{"compound": "UCoSn", "space_group": "P6̄2m", "method": "r2SCAN", "net magnetic moment μ [μB/atom]": 0.71, "observed": "saturation moment per atom 0.4033 μB"}
{"compound": "Ni₅CoSe₁₂", "space_group": "C2/m", "method": "r2SCAN+rVV10", "net magnetic moment μ [μB/atom]": 0.00}
{"compound": "K₂PuW₃O₁₂", "space_group": "R3̄m", "method": "r2SCAN+U", "net magnetic moment μ [μB/atom]": 0.00}
{"compound": "Tl3CrS3", "space_group": "P21/m", "method": "r2SCAN+rVV10", "net magnetic moment μ [μB/atom]": 0.00, "observed": "Tl3CrS3 (phase not stated): saturation moment per atom 0.327 μB (powder, 3 K)"}
{"compound": "Y3CSb", "space_group": "Cmcm", "method": "r2SCAN", "net magnetic moment μ [μB/atom]": 0.00}
{"compound": "Cs₂USbS₆", "space_group": "R3̄m", "method": "r2SCAN+rVV10", "net magnetic moment μ [μB/atom]": 0.00}
{"compound": "La4Co2Sn5", "space_group": "C2/m", "method": "r2SCAN", "net magnetic moment μ [μB/atom]": 0.00}
{"compound": "HgIn2NpBr6", "space_group": "R3", "method": "r2SCAN+U", "net magnetic moment μ [μB/atom]": 0.00}
{"compound": "thallium manganese chloride", "space_group": "Pnma", "method": "r2SCAN+U", "net magnetic moment μ [μB/atom]": 0.00}
{"compound": "Fe₂Ni₃Pt₃", "space_group": "Pmmm", "method": "r2SCAN", "net magnetic moment μ [μB/atom]": 1.30}
{"compound": "Ba₄La₄Cu₄O₉(BO₃)₃", "space_group": "Pmm2", "method": "r2SCAN+U", "net magnetic moment μ [μB/atom]": 0.01}
{"compound": "SrTiGe₃", "space_group": "P6₃/mmc", "method": "r2SCAN", "net magnetic moment μ [μB/atom]": 0.02}
{"compound": "K₃Zn₂MnF₉", "space_group": "P4/mmm", "method": "r2SCAN+U", "net magnetic moment μ [μB/atom]": 0.00}
{"compound": "La₂GdMg₃Rh₂Pt", "space_group": "Amm2", "method": "r2SCAN", "net magnetic moment μ [μB/atom]": 0.83}
{"compound": "TlAg₃Br₂Cl₆", "space_group": "C2/m", "method": "r2SCAN+rVV10", "net magnetic moment μ [μB/atom]": 0.00}
{"compound": "PaVO₄F", "space_group": "C2/m", "method": "r2SCAN", "net magnetic moment μ [μB/atom]": 0.00}